Computed values

compound, space group, system, observed, method, remark, calculated minimum direct energy gap [eV]
Zn2NBr, P3m1, in the Zn2NI lattice, unstrained Zn2NBr (Pna21): band gap = 3.28 eV, PBE+rVV10L, doubtful: the gap is so narrow that the bands may be crossed or inverted, 0.102
Cu2ZnO4, I41/amd, -, -, PBEsol, -, 0.508
berthierite (FeSb2S4), -, uniaxial strain ∥ [100]: -2.4%, -, PBE0, doubtful, 2.650
Ga3As2Sb, I-4m2, in the In3As2Sb lattice, -, PBE0, "doubtful: the run may have ended in a false, metastable or unconverged electronic or spin state", 0.300
SnGeO4, P-421m, +3% shear strain between [001] and [110], -, HSE06@PBE, -, 2.781
Ge2TeSe, Pmc21, -1.2% biaxial strain in the (001) plane, -, HSE06, "doubtful: the step to a band edge, which was taken from another method's bands, may not hold here", 0.837
HfO2, Pca21, uniaxial strain ∥ [010]: -2.4%, unstrained HfO2 (phase not stated): smallest direct gap = 5.9 eV, PBEsol, -, 4.518
GaBNAs, P-6m2, at 1.5 GPa, -, PBEsol+D3(BJ), doubtful: it relaxed to a cell whose proportions differ from the given one's by over 8%, 0.689
AgAl5S8, F-43m, -, -, HSE06@PBE, -, 2.439
PbZnTe2, P-4m2, -, -, r2SCAN+D3(BJ), -, 1.617
K2TaBiO6, Fm-3m, -, -, GW (G0W0 from PBE), -, 1.954
ordered In1.5Al0.5O3, R3, +0.8% equibiaxial strain in (0001), -, HSE06@PBE, -, 3.554
TlScZr2O6, Amm2, in the TlAlZr2O6 lattice, -, PBE, -, 3.584
schiavinatoite (BNbO4), -, -, -, HSE06@PBE, -, 4.892
Sr2ZrTiO6, I4/m, at 2 GPa, -, r2SCANh, -, 3.934
ZnO, P4/mmm, -1% equibiaxial strain in (001), unstrained ZnO (P63mc): band gap = 3.2 eV (300 K), r2SCAN, doubtful: the gap is so narrow that the bands may be crossed or inverted, 2.890
Mg3H4O5, P-3m1, uniaxial strain ∥ [1-100]: +2.4%, -, PBE+D3(BJ), -, 3.962
Zn2SiO4, Fd-3m, -, "Zn2SiO4 (willemite, R-3): band gap = 5.4 eV", LDA, -, 2.553
InNbO4, Cmmm, +1% equibiaxial strain in (001), -, HSE06@PBE, -, 3.973
ordered Zr0.5Ti0.5O2, Cmmm, "+1.5% uniaxial deformation along [001], cell otherwise fixed", "unstrained Zr0.5Ti0.5O2 (alloy, Pbcn): band gap = 3.65 eV (diffuse reflectance at room temperature)", r2SCAN, -, 2.478
NaScF4, P-6, +1% equibiaxial strain in (11-20), -, r2SCAN, -, 6.637
InGaSSe, -, two-dimensional crystal, -, HSE06, -, 2.460
RbO3Cl, R3m, in the RbO3Br lattice, -, HSE06@PBE, -, 7.059
GeSi2N4, Pm, -, -, PBE0@PBE, -, 6.130